Computed values

| formula | space group | experimental value | functional | result |
|---|---|---|---|---|
| Ca3GeTe4 | R3m | - | HSE06 | calculated Eg^dir 1.49 eV |
| MnSiB | I4mm | - | r2SCAN | calculated Eg^dir 1.04 eV |
| NaLuMg2Cd4Te8 | P-3m1 | - | HSE06 | calculated Eg^dir 2.00 eV |
| alpha-platinum(IV) oxide | P63mc | PtO2 (P-3m1): band gap = 1.8 eV (nanostructure, quoted from Jin et al.); PtO2 (phase not stated): density = 10200 kg/m³ (298 K) | HSE06+D3 | calculated Eg^dir 3.78 eV; calculated Eg (with SOC) 3.22 eV; D_calc 10.98 g/cm^3; energy relative to competing phases 86 meV atom⁻¹ |
| LaTeCl | P4/nmm | - | HSE06 | calculated Eg^dir 1.19 eV; calculated Eg (with SOC) 0.88 eV; D_calc 5.87 g/cm^3; energy relative to competing phases -2 meV atom⁻¹ |
| FrMgF3 | Pm-3m | - | HSE06 | calculated Eg^dir 7.89 eV; D_calc 6.47 g/cm^3; energy relative to competing phases 112 meV atom⁻¹ |
| RbCu2I2Br | Imm2 | - | HSE06 | calculated Eg^dir 3.12 eV |
| RbSb2 | C2/m | - | r2SCAN | calculated Eg^dir 0.85 eV |